First-principles data

NaAu3TiTe4 in #215 | MS1 | calculated band gap 0.67 eV
ordered Sr0.5Ca0.5Br in #166, uniaxial strain ∥ [1-100]: +1.5% | DFT-r2SCAN | calculated band gap 0.00 eV
Sr2CuO3 in #71, uniaxial strain ∥ [001]: +2% | DFT-HSE06 | calculated band gap 0.00 eV; vs observed: unstrained Sr2CuO3 (single-chain cuprate, Immm): band gap = 1.5 eV
SnS2 in #58, in the unit cell of PbS2 | HISS | calculated band gap 0.92 eV; vs observed: unstrained SnS2 (hexagonal, P-3m1): band gap = 2.3 eV
ordered NaBr0.5Cl0.5 in #65 | DD-PBE0 | calculated band gap 8.17 eV
BeO in #136 | DFT-HSE06 | calculated band gap 9.05 eV; vs observed: BeO (P63mc): band gap = 10.6 eV
ordered Hf0.5Ti0.5SiS4 in #119, uniaxial strain ∥ [100]: -2.25% | DFT-HSE06 | calculated band gap 1.86 eV
K2CuAs in #63 | r2SCAN+D3(BJ) | calculated band gap 1.35 eV
TaNb3CN3 in P3m1 | DFT-r2SCAN | calculated band gap 0.00 eV
K2CaI2Br2 in Cm | DFT-HSE06 | calculated band gap 4.48 eV
Pb2Cd2SSe3 in Pm | DD-RSH-CAM | calculated band gap 0.98 eV
LiFeF4 in #65, uniaxial strain ∥ [100]: +0.8% | r2SCANh | calculated band gap 3.75 eV